compound & symmetry & case & lab value & method & remark & result \\
\hline
Sc2YAlO6 & Cm & neutral point defect V_Sc (site 1 of 2), supercell of 30 atoms & - & PBEsol & doubtful: the moment doesn't fit the electron count, so bands are partly filled on this k-mesh & net spin magnetization integrated over the cell 1.754 μB; max. atomic spin moment ms 0.361 μB \\
ordered In0.75Ga0.25N & P3m1 & neutral point defect V_In (site 2 of 3), supercell of 32 atoms & - & PBE & - & average nearest-neighbor outward relaxation at the defect site 0.201 angstrom; maximum atomic displacement in the host lattice 0.324 angstrom \\
CrB-type YGe & Cmcm & - & - & PBE & - & atomic volume 22.9 A^3/atom \\
ordered Mg0.5Zn0.5Se & R3m & - & - & HSE06@PBE & - & calculated band gap 2.47 eV \\
AlBN2 & P3m1 & (11-20) surface, 7.1 Å film & - & PET-OMAD-S (machine-learned potential) & - & surface energy σ 1.09 J m-2 \\
rhombohedral tungsten disulphide & - & - & - & LDA & - & electron effective mass 0.56 m_0 \\
MgCdZn2O4 & P2/m & - & - & PBEsol & - & mass density 6.517 g/cm3; average nearest-neighbour interatomic distance 2.153 angstrom; average distance from Mg to its 6 nearest neighbors 2.179 angstrom; average distance from Cd to its 6 nearest neighbors 2.278 angstrom \\
Li4SSe & R-3m & (11-20) surface, 4.2 Å film & - & revTPSS & - & electron affinity 1.67 eV \\
(001) B20 nickel monosilicide surface & - & 11.3 Å thick film & - & SevenNet-0 (machine-learned potential) & - & surface energy σ 0.63 J m-2 \\
perovskite-type rubidium niobate & Amm2 & neutral point defect V_Nb, 30-atom supercell, elemental reference states & - & WC & doubtful: it includes the strain energy of another functional's geometry & energy of formation 12.58 eV \\
Mo4S5TeSe2 & Pm & - & - & r²SCAN & doubtful & electron effective mass 0.82 m_0 \\
HfSc3N4 & Pm-3m & point defect C_N (next to 2 Hf and 4 Sc), site fraction 1/16 & - & LDA & doubtful: it includes the strain energy of another functional's geometry & substitution energy 3.21 eV \\
In2AlN3 & P3m1 & point defect Cd_Al, site fraction 1/4 & - & PBEsol & - & lattice parameter along the a axis 3.420 angstrom; c-axis length 8.404 angstrom; mean dopant–neighbour distance over the 4 closest atoms 2.250 angstrom; ΔV/V (per-atom volumes) 3.063 % \\
(10-10) PbSi5C6 surface & P31m & 9.6 Å thick film & - & HSE06@PBE & - & VBM depth below vacuum 6.36 eV \\
BiSbTe3 & Cm & - & BiSbTe3 (alloy, R-3m): highest zone-centre phonon 155.5 cm⁻¹ (Raman) & SevenNet-0+D3(BJ) (machine-learned potential) & without LO-TO splitting & maximum zone-center phonon frequency (no LO-TO splitting) 157 cm⁻¹ \\
HfTi2N3 & P-3m1 & neutral point defect V_Hf, supercell of 24 atoms & - & PBEsol & - & average nearest-neighbor outward relaxation at the defect site 0.061 angstrom; maximum atomic displacement in the host lattice 0.095 angstrom \\
(110) zinc blende magnesium selenide surface & - & 12.6 Å thick film & - & r²SCAN & - & VBM depth below vacuum 6.50 eV \\
(010) WMoC surface & P21212 & 7.8 Å thick film & - & PBE & - & N(E) within ~0.2 eV of EF 0.671 states/eV per atom \\
indium monosulfide & P63/mmc & ultrathin sheet, 3 monolayers & - & HSE06 & - & electron affinity 4.32 eV \\
SnO2 & - & (110) film, about 7 Å thick & - & LDA & - & calculated band gap 1.40 eV \\
(100) Si2CGe surface & Pmn21 & 4.9 Å thick film & - & PBE+D3(BJ) & - & electron work function 4.87 eV \\
RbBS3 & P21/c & - & volume 23.33 Å³/atom (diffraction) & PBEsol & - & atomic volume 23.0 A^3/atom \\
(101) rutile germania surface & - & 4.8 Å thick film & - & r²SCAN & - & average nearest-neighbour interatomic distance 1.733 angstrom; film thickness (nucleus to nucleus) 4.125 angstrom; smallest interatomic separation 1.729 angstrom \\
InGaAlP3 & P3m1 & neutral point defect V_P (next to 1 Al and 3 Ga), 24-atom supercell, elemental reference states & - & PBEsol & doubtful & energy of formation 3.23 eV \\